Computed values

GGA-PBEsol predicts that ScAsSb (space group No. 129) has a softest optical mode frequency at q = 0 (negative if unstable) of -29.02 cm-1.

SevenNet-l3i5 (machine-learned potential) gives In₂SiO (space group No. 122) a C11 of 39.52 GPa, a C12 of 45.97 GPa, a C13 of 37.00 GPa, a C33 of 71.51 GPa and a C44 of 13.07 GPa.

GGA-PBEsol predicts that antiperovskite InLa₃N ((001) plane strained biaxially by +1.5%) has a volume of 27 Å^3/atom. Experiment gives unstrained InLa3N (Pm-3m) a volume of 26.96 Å³/atom (diffraction).

PET-OMat-S (machine-learned potential) gives Sn₂ZnSe₃ (space group No. 71) a volume of 25 Å^3/atom.

HSE gives B₂SbAs (space group No. 8) (+3% [100] uniaxial strain, lateral dimensions fixed) a calculated direct band gap of 1.173 eV, a hole effective mass m_h* harmonically averaged over directions of 0.278 m_e and a tension-positive uniaxial stress of 7.946 GPa.

r²SCAN predicts that B₅PAs₃Sb (space group No. 160) ((0001) plane strained biaxially by -0.5%) has a volume of 14 Å^3/atom.

DFT-LDA predicts that YCuS₂ (space group No. 115) has a hole effective mass m_h* harmonically averaged over directions of 1.290 m_e and a median energy of optical excitations of 4.035 eV.

BEEF-vdW predicts that Cu₃PtY₂La₂ (space group No. 8) (remark: doubtful: it includes the strain energy of another functional's geometry) has an E_rel (reference: Pmm2 ordering, 75% unlike pairs) of -2.643 meV atom⁻¹.

B1WC predicts that Al₄InP₄Sb (space group No. 44) (keeping the InAl₄P₄As lattice) has a calculated direct band gap of 1.163 eV.

SCAN predicts that IrRhGe4 (space group P4/mmm) has an E_f of -0.4 eV/atom.

HSE predicts that AgCa₂LiCl₆ (space group No. 146) (P = 0.5 GPa) has a cell length a of 6.785 Å, a unit-cell parameter c of 18.51 Å, a density of 2.752 g/cc, a mean nearest-neighbour distance of 2.613 Å, a shortest Ag–neighbor distance in the first coordination shell of 2.651 Å and a largest Ag–ligand distance in the first coordination shell of 2.969 Å.

PET-OMAD-S (machine-learned potential) predicts that TaW₅ (space group No. 123) ((001) plane strained biaxially by +1%) has a volume of 16 Å^3/atom.

PET-OMat-S (machine-learned potential) gives ZnNi3S4 (space group P-43m) a bulk modulus of 41 GPa.

HSE gives Mo₂TaB₂ (space group No. 127) ((001) plane strained biaxially by +2.4%) a volume of 12 Å^3/atom.

HSE predicts that Mg₃Cd₅S₇Te (space group No. 8) has a strong-absorption edge at α = 10 × 10⁴ cm⁻¹ of 4.046 eV, a 589 nm reflectivity of 15.08 %, a real part of the complex refractive index at 589 nm of 2.270, an Im(ñ) at 589 nm of 0.000, a real part of the complex refractive index at 193 nm of 2.420 and an Im(ñ) at 193 nm of 1.309.

HSE gives HfLu₂MgO₆ (space group No. 146) a calculated direct band gap of 6.370 eV and a median energy of optical excitations of 11.20 eV.

optB86b-vdW predicts that LiVIrAl (space group F-43m) has an E_f of -0.6 eV/atom.

r²SCAN+SOC gives Zn₂Ca₂Sr₃Ba₅ (space group No. 44) (remark: doubtful: it includes the strain energy of another functional's geometry) an E_f of 0.0 eV/atom.

HSE gives Sn4Ge4SeSTe6 (space group Pm) (-1% biaxial strain in the (001) plane) a volume of 28 Å^3/atom.

r²SCAN gives Al₄In₃P₄Sb₃ (space group No. 160) a cell length a of 4.173 Å, a unit-cell parameter c of 72.97 Å, a density of 4.262 g/cc and a mean nearest-neighbour distance of 2.523 Å.

r²SCAN predicts that MnCa₂SbO₆ (space group No. 12) (shear strain of +2.4% between the [001] and [010] directions) (remark: not the ground state) has a hole effective mass m_h* harmonically averaged over directions of 1.413 m_e, a highest spin moment of any atom of 3.416 μ_B, a strain energy per atom of 1.749 meV atom⁻¹ and a shear stress component of 1.976 GPa.

DD-r²SCANH predicts that ZnN6 (space group C2) (-1% biaxial strain in the (001) plane) has a calculated band-gap energy of 6.8 eV.

HSE predicts that Zn₄CdSe₃Te₂ (space group No. 8) (remark: doubtful) has a hole effective mass m_h* harmonically averaged over directions of 0.487 m_e.

GGA-PBEsol gives Ag₃CrTe₄ (space group No. 215) a density of states N(E) averaged over approximately E_F ± 0.4 eV of 0.494 states/eV per atom, a spin polarisation near the Fermi level of 42.20 % and a highest spin moment of any atom of 1.847 μ_B.

BEEF-vdW predicts that ScCaSeS (space group No. 160) (keeping the CaYSeS lattice) has a density of states N(E) averaged over approximately E_F ± 0.2 eV of 0.591 states/eV per atom and an avg. Fermi velocity v_F of 3.628 10⁵ m/s.

r²SCAN gives RbCsP₂O₅ (space group No. 1) (remark: doubtful) an average electron effective mass of 3.34 m_e.

HSE06+D3 predicts that CBrN (space group No. 107) (P = 4 GPa) (remark: without LO-TO splitting) has a top zone-centre optical mode of 2341 cm-1. Experimentally, CBrN (Pmmn) at ambient pressure has a highest zone-centre phonon of 2190 cm⁻¹ (polycrystal, 78 K, Raman).

SCAN predicts that Cd2PbS3 (space group P-3m1) has a hole effective mass m_h* harmonically averaged over directions of 0.536 m_e.

PET-OMat-S (machine-learned potential) gives Sn₂RuNiSr (space group No. 129) a softest optical mode frequency at q = 0 (negative if unstable) of -35.83 cm-1.

r²SCAN+rVV10 gives InScY₆N₈ (space group No. 10) an average electron effective mass of 0.27 m_e.

PET-MAD-S 1.6 (machine-learned potential) gives CdNa₂SiSe₄ (space group No. 121) a bulk modulus of 33 GPa.

PET-OMat-S (machine-learned potential) predicts that Al₃Ni₂Ru₄Ti₃ (space group No. 164) (P-3m1-ordered, unlike-pair fraction 33%) has a volume of 14 Å^3/atom.